DFT-PBE predicts that Cs5GdS4 (Pmmn) has a maximum local moment m_max of 6.90 μ_B, a saturation magnetisation μ_0M_s of 0.18 T and an energy change from FM to the most stable non-FM ordering of 0.0 meV per magnetic atom.

DFT-r2SCAN gives Cl2I2Tc (P2/c) a maximum local moment m_max of 1.91 μ_B, a saturation magnetisation μ_0M_s of 0.00 T and an energy change from FM to the most stable non-FM ordering of -7 meV per magnetic atom.

DFT-r2SCAN gives Cl4Mn2O (P-1) a maximum local moment m_max of 2.93 μ_B, a saturation magnetisation μ_0M_s of 0.00 T and an energy change from FM to the most stable non-FM ordering of -156 meV per magnetic atom.

DFT-r2SCAN predicts that BBe4Ni5 (P4/m) has a maximum local moment m_max of 0.20 μ_B, a saturation magnetisation μ_0M_s of 0.14 T, an absolute spin polarisation at the Fermi level of 2 % and an energy change from FM to the most stable non-FM ordering of 2 meV per magnetic atom.

r2SCAN+U gives CrMn2O9Pb2 (P-1) (remark: the magnetic order is undecided) a maximum local moment m_max of 2.60 μ_B, a saturation magnetisation μ_0M_s of 0.38 T and an energy change from FM to the most stable non-FM ordering of 0.0 meV per magnetic atom.

r2SCAN+U gives Cl9Mo2Tl3 (R3m) a maximum local moment m_max of 2.07 μ_B and a saturation magnetisation μ_0M_s of 0.00 T.

r2SCAN+U gives FeMoO7V (P63) a maximum local moment m_max of 3.99 μ_B, a saturation magnetisation μ_0M_s of 0.00 T and an energy change from FM to the most stable non-FM ordering of -5 meV per magnetic atom. Measurements on FeMoO7V (P-1) find an ordered moment of 4 μB (for Fe, at 4 K, by neutron diffraction).

r2SCAN+U predicts that NiFe2TiO6 (Pc) has a maximum local moment m_max of 3.93 μ_B, a saturation magnetisation μ_0M_s of 0.00 T and an energy change from FM to the most stable non-FM ordering of -123 meV per magnetic atom.

DFT-r2SCAN predicts that NaO5PTc (Pnma) has a maximum local moment m_max of 1.47 μ_B, a saturation magnetisation μ_0M_s of 0.00 T and an energy change from FM to the most stable non-FM ordering of -173 meV per magnetic atom.

r2SCAN+U predicts that Na3FeO4 (Pmn21) has a maximum local moment m_max of 2.40 μ_B, a saturation magnetisation μ_0M_s of 0.00 T and an energy change from FM to the most stable non-FM ordering of -12 meV per magnetic atom.

DFT-r2SCAN predicts that As2S2Sc3Ti (P4/mmm) has a maximum local moment m_max of 0.98 μ_B, a saturation magnetisation μ_0M_s of 0.00 T, an absolute spin polarisation at the Fermi level of 0.0 % and an energy change from FM to the most stable non-FM ordering of -48 meV per magnetic atom.

DFT-r2SCAN predicts that AlF6NaV (Imma) has a maximum local moment m_max of 2.24 μ_B, a saturation magnetisation μ_0M_s of 0.00 T and an energy change from FM to the most stable non-FM ordering of -27 meV per magnetic atom.

DFT-r2SCAN predicts that Li2MoO6Tc (R3) has a maximum local moment m_max of 1.43 μ_B, a saturation magnetisation μ_0M_s of 0.00 T and an energy change from FM to the most stable non-FM ordering of -96.8 meV per magnetic atom.

r2SCAN+U gives BiLaNi2O6 (P21/m) a maximum local moment m_max of 1.64 μ_B, a saturation magnetisation μ_0M_s of 0.00 T and an energy change from FM to the most stable non-FM ordering of -83 meV per magnetic atom.

r2SCAN+U+rVV10 gives BrFeO3Pb2 (P4/nmm) a maximum local moment m_max of 3.80 μ_B, a saturation magnetisation μ_0M_s of 0.00 T and an energy change from FM to the most stable non-FM ordering of -173.4 meV per magnetic atom.

r2SCAN+U gives CoCr5O9 (P-3) (remark: the magnetic order is undecided) a maximum local moment m_max of 2.41 μ_B, a saturation magnetisation μ_0M_s of 0.00 T and an energy change from FM to the most stable non-FM ordering of -31 meV per magnetic atom.

DFT-r2SCAN gives Mn4Co2GaSi (C2) a maximum local moment m_max of 3.41 μ_B, a saturation magnetisation μ_0M_s of 1.89 T, an absolute spin polarisation at the Fermi level of 6 % and an energy change from FM to the most stable non-FM ordering of 60 meV per magnetic atom.

DFT-r2SCAN gives Ruddlesden–Popper Ca3Mn2O7 (Cmc21) a maximum local moment m_max of 2.40 μ_B, a saturation magnetisation μ_0M_s of 0.00 T and an energy change from FM to the most stable non-FM ordering of -42 meV per magnetic atom.

DFT-r2SCAN gives NbTiV (Fmm2) a maximum local moment m_max of 1.48 μ_B, a saturation magnetisation μ_0M_s of 0.00 T, an absolute spin polarisation at the Fermi level of 0.0 % and an energy change from FM to the most stable non-FM ordering of -68 meV per magnetic atom.

r2SCAN+U+rVV10 predicts that CoO4Re (Cmmm) has a maximum local moment m_max of 2.52 μ_B, a saturation magnetisation μ_0M_s of 0.00 T and an energy change from FM to the most stable non-FM ordering of -25 meV per magnetic atom.

r2SCAN+U+rVV10 gives Br5MnTi (C2221) a maximum local moment m_max of 4.52 μ_B, a saturation magnetisation μ_0M_s of 0.00 T and an energy change from FM to the most stable non-FM ordering of -8 meV per magnetic atom.

r2SCAN+U predicts that AlCa2CrO5 (Ima2) has a maximum local moment m_max of 2.35 μ_B, a saturation magnetisation μ_0M_s of 0.00 T and an energy change from FM to the most stable non-FM ordering of -85 meV per magnetic atom.

r2SCAN+rVV10 predicts that LiCrS2 (Pnnm) has a maximum local moment m_max of 2.68 μ_B, a saturation magnetisation μ_0M_s of 0.00 T and an energy change from FM to the most stable non-FM ordering of -15.3 meV per magnetic atom. As measured, LiCrS2 (P-3m1) has an ordered moment of 2.26 μB (powder, for Cr, neutron diffraction).

r2SCAN+rVV10 predicts that I7K8 (Fm-3m) has a maximum local moment m_max of 0.02 μ_B.